Calculated properties

When YLaIrZn (F-43m) is calculated with LAK, the volume is 23.9 Å³ per atom.
Measurements on La2CuO4 (Cmce) find a volume of 13.58 Å³/atom (diffraction). We ran r²SCAN on T′-phase lanthanum cuprate and found that its volume is 14.4 Å³ per atom.
When WNbC2 (Pmm2) is calculated with LDA, the volume is 10.7 Å³ per atom.
Measurements on SrZnO2 (Pnma) at ambient pressure find a volume of 13.90 Å³/atom (diffraction). We ran HSE06 on strontium zinc oxide (Pnma) (8 GPa) and found that its volume is 12.8 Å³ per atom.
In experiments on Cu (Fm-3m), the volume is 11.60 Å³/atom (diffraction). We ran GGA-PBEsol on fcc copper and found that its volume is 11.3 Å³ per atom.
When SiGe (Imm2) (1.5 GPa) is calculated with Tersoff (force field), the volume is 22.2 Å³ per atom.
We ran PET-OMAD-S (machine-learned potential) on ScIn2AlN4 (I-4) and found that its volume is 13.8 Å³ per atom.
When InBPSb (R3m) is calculated with MACE-MPA-0+D3(BJ) (machine-learned potential), the volume is 21.6 Å³ per atom.